compound	symmetry	case	theory	remark	result	experimental value
In6SeS3	Pm	-	PET-OMAD-S (machine-learned potential)	-	K0 40 GPa	-
O₃Ru₂	Immm	-	HSE	doubtful	calculated band gap 0.23 eV	-
Lu₄S	R3̄m	-	MS1	-	formation energy -0.71 eV atom⁻¹	-
Sb3GaSe2S2Te2	Cm	-	rVV10	-	calculated band gap 0.50 eV	-
Co₃CuTa₂	R3̄m	-	HSE12	-	mean atomic volume 12.6 Å^3/atom	-
Ga₆PSb₅	P3m1	-	GGA-PBEsol	-	calculated band gap 0.00 eV	-
AlCaSi	P4/nmm	-	N12	-	lowest Γ-point phonon frequency excluding acoustic modes (imaginary reported as negative) 153.3 cm-1	-
BaCdPt₄	F4̄3m	-	GGA-PBEsol	-	electronic DOS in a window of about ±0.2 eV centered on the Fermi energy 0.741 states/eV per atom	-
chalcopyrite BeN₂Si	I4̄2d	-	mBEEF	-	mean atomic volume 8.3 Å^3/atom	BeN2Si (Pna21): volume 8.36 Å³/atom (diffraction)
Si7Ge9	P3m1	-	r²SCAN	without LO-TO splitting	highest phonon wavenumber at q = 0 (without LO–TO splitting) 485 cm-1	-
Cl₃F₃O₂W₂	Pm	-	optPBE-vdW	-	electronic DOS in a window of about ±0.4 eV centered on the Fermi energy 0.628 states/eV per atom	-
cubic AlP	-	ε_[110] = -1%, uniaxial	GFN1-xTB (tight binding)	-	strain energy 0.669 meV atom⁻¹; σ_uniaxial (tensile > 0) -1.027 GPa	-